Computed values

Calculations on BaCo [R-3m] with r²SCAN+rVV10 yield a formation enthalpy of 0.3 eV/atom.

With r²SCAN+rVV10, we obtain for Y3Pd5 [P-62m, #189] a formation enthalpy of -0.9 eV/atom.

With DFT-r2SCAN, we obtain for WIr2 [Pnma, #62] a formation enthalpy of -0.4 eV/atom.

With DFT-r2SCAN, we obtain for Sr3In4Al2 [Cm, #8] a formation enthalpy of -0.5 eV/atom.

Calculations on BaCa2I6 [P-31m, #162] with r²SCAN+rVV10 yield a formation enthalpy of -1.9 eV/atom.

With r²SCAN+rVV10, we obtain for ordered YTe0.25Se0.75 [P6_3/mmc, #194] a formation enthalpy of -1.9 eV/atom.

Calculations on Ca3ZnMnO6 [R-3c, #167] with r²SCAN+rVV10 yield a formation enthalpy of -2.8 eV/atom.

With DFT-r2SCAN, we obtain for RbMgPO4 [Pnma, #62] a formation enthalpy of -2.7 eV/atom.

Calculations on ScNiSn [Pnma, #62] with DFT-r2SCAN yield a formation enthalpy of -0.6 eV/atom.

Calculations on Gd4N2Se3 [C2/m, #12] with DFT-r2SCAN yield a formation enthalpy of -2.0 eV/atom.

Calculations on BeCr2O4 [Pnma, #62] with r²SCAN+U yield a formation enthalpy of -2.6 eV/atom.

Calculations on YZr2Sn [Cmcm, #63] with DFT-PBEsol yield a formation enthalpy of -0.5 eV/atom.

With DFT-HSE06, we obtain for ordered Hf0.5Ti0.5O2 [P2_12_12, #18] a formation enthalpy of -3.4 eV/atom. In the lab, HfTiO4 (orthorhombic alpha-PbO2 type, disordered, Pbcn) shows a formation enthalpy of -2034 kJ/mol (powder, 298 K, oxide-melt solution calorimetry with tabulated oxide enthalpies).

Calculations on ordered In0.875Al0.125Sb [F-43m, #216] with DFT-r2SCAN yield a formation enthalpy of -0.2 eV/atom.

With r²SCAN+U, we obtain for MgVO3 [P-1] a formation enthalpy of -2.7 eV/atom.

With DFT-HSE06, we obtain for Sm3TmO6 [Ia-3, #206] a formation enthalpy of -3.6 eV/atom.